Computed values

| crystal | space group | case | theory | remark | result | experimental value |
|---|---|---|---|---|---|---|
| CrKNa₂O₄ | No. 121 | - | r²SCAN+U | - | bulk modulus B0 46 GPa | - |
| CdV4O10 | P-1 | - | r²SCAN+U | - | volume 12.4 Å³/atom | - |
| Ba₇MnO₁₆Sr₈ | No. 12 | - | r2SCAN meta-GGA | - | volume 18.6 Å³/atom | - |
| YPdCd2 | Cmcm | - | r2SCAN meta-GGA | - | magnetic moment 0.00 μB per atom | - |
| GaSiTc | No. 107 | - | r2SCAN meta-GGA | - | ρ 8.02 g cm⁻³; energy above the convex hull of competing phases 51 meV atom⁻¹; energy of cohesion 5.04 eV atom⁻¹ | - |
| CuSi₂Zr | No. 129 | - | r2SCAN meta-GGA | - | volume 15.5 Å³/atom | - |
| RuIr2 | P-3m1 | - | r2SCAN meta-GGA | - | bulk modulus B0 365 GPa | - |
| Mn₂Ni₉W | No. 123 | - | r2SCAN meta-GGA | - | current spin polarisation (positive for majority spin) 0.00 %; lowest Drude plasma frequency in any crystal direction 0.91 eV; plasma frequency maximized over polarization directions 2.99 eV; electron mean free path–resistivity product λρ_0 21.1 10⁻¹⁶ Ω m²; ρλ figure of merit along the optimum axis 14.6 10⁻¹⁶ Ω m²; ρ0λ along the worst transport axis 177.7 10⁻¹⁶ Ω m² | - |
| Mg₄O₁₆PbTi₅ | No. 8 | - | r²SCANh | - | magnetic moment 0.00 μB per atom | - |
| La2MgIrO6 | P21/c | - | r2SCAN meta-GGA | - | ρ 7.88 g cm⁻³; energy above the convex hull of competing phases -17 meV atom⁻¹; energy of cohesion 6.15 eV atom⁻¹ | - |
| Al₁₅O₃₂Sn₈Tc | No. 1 | - | r2SCAN meta-GGA | - | volume 14.2 Å³/atom | - |
| Pb₃Sn | No. 115 | - | r²SCAN+rVV10 | - | magnetic moment 0.00 μB per atom | - |
| GeP₆₄V₁₅ | No. 5 | - | r2SCAN meta-GGA | - | bulk modulus B0 82 GPa | - |
| Zr21S8 | I4/m | - | r2SCAN meta-GGA | - | shear elastic modulus 58 GPa; Young's modulus E 150 GPa | - |
| As₄CdMgSi₂ | No. 82 | - | r²SCAN+rVV10, harmonic | - | lowest zone-center optical phonon frequency from r2SCAN (imaginary modes shown as negative) 63 1/cm; r2SCAN wavenumber of the highest optical mode at Γ excluding the non-analytical term 394 1/cm; min. cell-doubling phonon freq. (r2SCAN, imaginary as negative) 49 1/cm; r2SCAN imaginary soft-mode frequency (most negative value, 0 if none) 0 1/cm; maximum phonon frequency (r2SCAN) 420 1/cm; centre of gravity of the r²SCAN vibrational density of states 214 1/cm | - |
| Gd2Mg3Cd | P63/mmc | - | r2SCAN meta-GGA | the magnetic order is undecided | maximum local moment m_max 7.70 μ_B; volume magnetization μ0M 1.29 T; modulus of the electron spin polarization P(EF) 39 %; energy by which FM order is favored over the best competing order 2 meV per magnetic atom | - |
| InKTe₂ | No. 140 | - | r²SCAN+rVV10 | - | volume 33.9 Å³/atom | volume = 33.53 Å³/atom (diffraction) |
| Rb3Mg2Br7 | I4/mmm | - | r²SCAN+rVV10 | - | shear elastic modulus 11 GPa; Young's modulus E 28 GPa | - |
| Gd₇O₁₆RhSc₈ | No. 12 | - | r2SCAN meta-GGA | the magnetic order is undecided | magnetic moment 0.26 μB per atom | - |
| NNi₂Zr₄ | No. 227 | - | r2SCAN meta-GGA | - | volume 16.1 Å³/atom | - |
| Gd₂O₄Sr | No. 62 | - | r²SCAN+rVV10 | - | volume 14.9 Å³/atom | volume = 15.12 Å³/atom (diffraction) |
| C₂Mn₃ | No. 167 | interstitial C (Cᵢ) | r2SCAN meta-GGA | - | binding energy (BE) of one additional C atom -1.76 eV; partial atomic volume of a single added C atom 3.4 Å^3; change in total magnetic moment of the cell on adding one C atom -0.89 μ_B | - |
| AsBiCl₄Cs₁₀S₈ | No. 44 | - | HSEsol | - | volume 39.8 Å³/atom | - |
| Na2GeSe3 | P21/c | - | HSE06 hybrid DFT | - | calculated Eg 2.68 eV | band gap = 2.6 eV (absorption edge in optical transmission) |
| Mg3BN3 | P4/mmm | P on N's site | the study of a defect (r²SCAN, against HSE06's band edges) | - | formation energy of the defect with the Fermi level at mid-gap, under growth conditions that favour it 2.63 eV; formation energy of the defect on its preferred site (Fermi level at midgap, most favourable chemical potentials) 2.63 eV | - |
| BFeW | No. 62 | - | r2SCAN meta-GGA | - | maximum local moment m_max 1.99 μ_B; volume magnetization μ0M 0.00 T; modulus of the electron spin polarization P(EF) 0.00 %; energy by which FM order is favored over the best competing order -64 meV per magnetic atom | ordered moment = 0.8 μB (for Fe, 8 K, neutron powder diffraction) |
| ZrSiTe | P4/nmm | - | r2SCAN meta-GGA | - | bulk modulus B0 40 GPa | bulk modulus = 40.9 GPa (single crystal, high-pressure single-crystal X-ray diffraction) |
| Li5FePd6 | Immm | - | r2SCAN meta-GGA | - | shear elastic modulus 41 GPa; Young's modulus E 108 GPa | - |
| S₄Zr₃(001) surface | No. 12 | - | the study of adsorption in HSE06+D4 (starting from r²SCAN's structures) | - | H adsorption energy (HSE06+D4) 0.32 eV | - |
| FeCu2Al4 | I4/mmm | (100) surface | r2SCAN meta-GGA | - | H₂O adsorption energy (r2SCAN) -0.62 eV; NH₃ adsorption energy (r2SCAN) -1.01 eV; E_ads(H₂O) − E_ads(NH₃) (r2SCAN) 0.396 eV | - |
| ClO₃SbTe | No. 62 | - | r²SCAN+D4 | - | bulk modulus B0 33 GPa | - |
| LiBi3S5 | C2/m | - | r²SCAN+rVV10 | - | magnetic moment 0.00 μB per atom | - |